crystal, symmetry, system, functional, remark, result, measured
Ge₂HfTiO₆, I4mm, -, r2SCAN meta-GGA, -, mean electron effective mass 0.43 m_e, -
rock-salt calcium sulfide, Fm-3m, -, GW (G₀W₀@PBE), -, calculated band gap 4.26 eV, "band gap = 4.43 eV (NaCl type, single crystal, 2 K, indirect, X conduction band to Γ valence band)"
FeCo, Cm, [100] axis strained uniaxially by +1.6%, MEAM (force field), -, volume 11.5 Å³/atom, unstrained FeCo (Pm-3m): volume = 11.66 Å³/atom (diffraction)
NiRuGe₂, P2₁, (010) in-plane biaxial strain of -1.5%, GGA-PBE, doubtful, density of states within about 0.2 eV of the Fermi level 0.192 states/eV per atom, -
Al₃NiPtIr, P4mm, -, DFT-LDA, -, volume 12.9 Å³/atom, -
HfZr2TiO8, I-42m, "-3% biaxial strain in the (110) plane, other dimensions held", r2SCAN meta-GGA, -, "energy relative to the unstrained cell 27.09 meV/atom; mean in-plane stress, positive in tension -14.16 GPa", -
Ge7Sn, Cm, -, PET-OMat-S (machine-learned potential), -, formation energy 0.02 eV/atom, -
Te₂As₂S, C2/m, "(100)-plane biaxial strain: +2.4%, cell clamped out of plane", PBE0@PBE, -, calculated smallest direct gap 1.337 eV, -
ordered Ga₀.₅Al₀.₅N, Ima2, -, DFT-LDA, doubtful: it includes the strain energy of another functional's geometry, energy relative to the R3m order -2.792 meV/atom, -
ordered Ta₀.₂Nb₀.₈C, R-3m, with the lattice vectors of TaNb₄N₅, GGA-PBEsol, -, density of states within about 0.2 eV of the Fermi level 0.368 states/eV per atom, -
Al₂Ta₃C₃Si₂, R3m, (10-10) in-plane biaxial strain of -0.75%, GGA-PBEsol, -, lattice constant c 46.28 Å; density 9.091 g/cm³; mean distance to the nearest neighbour 2.223 Å; shortest distance from C to its first shell of neighbours 2.040 Å; longest distance from C to its first shell of neighbours 2.252 Å; strain normal to the (10-10) plane 0.388 %, -
TiO2, P3221, -, GFN1-xTB (tight binding), without LO-TO splitting, highest zone-center phonon frequency 840 cm-1, "TiO2 (rutile, P42/mnm): highest zone-centre phonon = 826 cm⁻¹ (B2g, highest Raman-active mode)"
ordered AlAs₀.₅P₀.₅, P2₁/m, with the lattice vectors of Ga₂AsP, GGA-PBE, -, mean distance to the nearest neighbour 2.386 Å; mean distance from the Al site to its 4 nearest neighbours 2.474 Å, -
4H-SiC, P63mc, +1.6% biaxial strain in the (0001) plane, PET-MAD-S 1.6 (machine-learned potential), -, "energy relative to the unstrained cell 8.870 meV/atom; mean in-plane stress, positive in tension 8.353 GPa", -
Sn₂ZrGeO₈, Cmm2, -, LDA+U, -, mean electron effective mass 0.29 m_e, -
AlY₃O₆, Cm, (001) in-plane biaxial strain of -1.2%, PET-OMAD-S (machine-learned potential), -, volume 13.6 Å³/atom, -
Sn3Ge3N8, C2, -0.5% uniaxial strain along [100], RPBE, -, mean electron effective mass 0.13 m_e, -
InGaAlSb3, P3m1, -, GGA-PBEsol, -, density 5.178 g/cm³; mean distance to the nearest neighbour 2.699 Å; lattice constant a 4.420 Å; lattice constant c 21.86 Å; mean distance from the Sb site to its 4 nearest neighbours 2.717 Å, -
omega-tantalum, -, -, r2SCAN meta-GGA, -, mean Fermi velocity 4.821 10⁵ m/s, -
NaCl-type barium selenide, -, P = 1 GPa, PBE+D3(BJ), -, volume 34.9 Å³/atom, BaSe (Fm-3m) at ambient pressure: volume = 35.94 Å³/atom (diffraction)
Ta3NbP4, P3m1, -, GGA-PBE, -, formation energy -0.13 eV/atom, -
In₄TeSeS₂, P3m1, -, MACE-MPA-0+D3(BJ) (machine-learned potential), -, lowest optical phonon at the zone centre (negative if imaginary) 17.81 cm⁻¹, -
ordered PbS₀.₆Te₀.₄, R-3m, (0001) in-plane biaxial strain of -0.8%, GGA-PBE, -, volume 30.0 Å³/atom, -
Ta2W3, Fmmm, -, EAM (force field), -, volume 16.6 Å³/atom, -